{"formula": "CrPt₂In", "sg": "P4/mmm", "case": "(001) plane strained biaxially by -1.2%", "xc": "PBEsol", "atomic volume [Å3/atom]": 16}
{"formula": "C₄H₄N₈", "sg": "P2₁/c", "xc": "r²SCAN+D3(BJ)", "atomic volume [Å3/atom]": 10, "observed": "volume 10.18 Å³/atom (100 K, diffraction)"}
{"formula": "FePt₃", "sg": "I4/mmm", "case": "(001) plane strained biaxially by +0.75%", "xc": "LDA", "atomic volume [Å3/atom]": 14, "observed": "unstrained FePt3 (Pm-3m): volume 14.42 Å³/atom (diffraction)"}
{"formula": "FeGe₂", "sg": "C2/m", "xc": "PBEsol", "atomic volume [Å3/atom]": 14}